First-principles data

GeS$_{2}$ (germanium(IV) sulfide) (I$\bar{4}$2d, #122), uniaxial [001] strain of +1.5%; DFT (PBEsol); volume 23.4 A^3/atom [expt.: unstrained GeS2 (I-42d): volume = 22.88 Å³/atom (diffraction)]
InAl3P3Sb (Pmm2); DFT-LDA; volume 23.1 A^3/atom
Ba$_{3}$As$_{2}$Sb (P$\bar{6}$2m, #189); rMS-RPBEl; volume 39.7 A^3/atom
36H-carborundum (P3m1, #156), under biaxial strain of -1.5% in the (0001) plane; r2SCAN+D3(BJ); volume 10.0 A^3/atom [expt.: unstrained SiC (P3m1): volume = 10.33 Å³/atom (diffraction)]
GeSb$_{2}$SeTe$_{3}$ (Pm, #6), under biaxial strain of -3% in the (001) plane; rev-vdW-DF2; volume 29.1 A^3/atom
YRhC (P4$_{2}$/mmc, #131); DFT (PBEsol); volume 16.0 A^3/atom
Lu$_{4}$Co$_{2}$NiZn (R$\bar{3}$m, #166); HSE03; volume 18.4 A^3/atom
NaPb2GaO4 (I-42m); DFT-LDA; volume 16.7 A^3/atom
In$_{3}$Al$_{2}$BP$_{6}$ (P3m1, #156); optPBE-vdW; volume 22.3 A^3/atom
WRu$_{2}$Al$_{8}$ (C2/m, #12); PET-MAD-S 1.6 (machine-learned potential); volume 14.4 A^3/atom
WMo$_{2}$S$_{2}$Te$_{4}$ (P3m1, #156); r2SCAN+D3(BJ); volume 23.3 A^3/atom
Mg$_{4}$La$_{2}$PtLi (Amm2, #38); DFT (PBEsol); volume 23.8 A^3/atom